formula & space group & case & method & volume [Å³/atom] & measured \\
\hline
rock-salt barium oxide & - & - & TPSS & 21 & - \\
tetragonal YTiGa & P4/nmm & - & PET-OMat-S (machine-learned potential) & 22 & - \\
B2 ScAg & - & uniaxial [001] strain of +2% & PET-OMAD-S (machine-learned potential) & 19 & unstrained ScAg (Pm-3m): volume 19.86 Å³/atom (diffraction) \\
TiP-type ZrAs & P63/mmc & at 4 GPa & PET-OMat-S (machine-learned potential) & 20 & ZrAs (P63/mmc) at ambient pressure: volume 20.16 Å³/atom (diffraction) \\
tetragonal ordered Ge$_{0.25}$Si$_{0.75}$ & P$\bar{4}$m2 & (110) in-plane biaxial strain of +2.4% & GGA-PBEsol & 21 & - \\
petříčekite (copper diselenide) & - & - & GGA-PBEsol & 19 & volume 19.43 Å³/atom (diffraction) \\
fcc aluminum & - & - & PET-OMAD-S (machine-learned potential) & 16 & volume 16.60 Å³/atom (diffraction) \\
3C-SiC & F-43m & - & GFN1-xTB (tight binding) & 11 & volume 10.35 Å³/atom (diffraction) \\
hexagonal TaMo$_3$N$_4$ & P$\bar{6}$m2 & - & r²SCAN+SOC & 10 & - \\
hexagonal NbWCo$_6$ & P$\bar{6}$m2 & - & MACE-MPA-0 (machine-learned potential) & 12 & - \\
trigonal Hf$_2$ZrC$_3$ & P$\bar{3}$m1 & - & rev-vdW-DF2 & 13 & - \\
cubic TiWMoAl & F$\bar{4}$3m & - & GGA-PBE & 16 & - \\
tetragonal ordered Mg$_{0.5}$Zn$_{0.5}$O & P4/mmm & (110) in-plane biaxial strain of +1.6% & WC & 10 & - \\
rhombohedral B$_2$AsSb & R3m & - & GGA-PBEsol & 16 & - \\
D022 TaGa$_3$ & - & - & r²SCAN & 16 & volume 16.05 Å³/atom (diffraction) \\
bcc tantalum & - & under 4 GPa & EAM (force field) & 18 & Ta (Im-3m) at ambient pressure: volume 18.06 Å³/atom (diffraction) \\
AuCu3-type YIn$_3$ & - & - & GGA-PBEsol & 24 & volume 24.33 Å³/atom (diffraction) \\
cubic Ca$_3$PbS$_4$ & Pm$\bar{3}$m & - & GGA-PBEsol & 23 & - \\
rock-salt scandium antimonide & - & under 1.5 GPa & GGA-PBEsol & 24 & ScSb (Fm-3m) at ambient pressure: volume 25.14 Å³/atom (diffraction) \\
Ta3WC2 & P3m1 & - & GGA-PBEsol & 13 & - \\
trigonal AlCu & P3m1 & - & MACE-MPA-0 (machine-learned potential) & 14 & AlCu (C2/m): volume 14.03 Å³/atom (diffraction) \\
Ge2Sn & I41/amd & - & GGA-PBEsol & 27 & - \\
calcite-type cadmium carbonate & - & - & GGA-PBEsol & 11 & volume 11.39 Å³/atom (diffraction) \\
cubic TaWNbRu & F$\bar{4}$3m & - & r²SCAN & 16 & - \\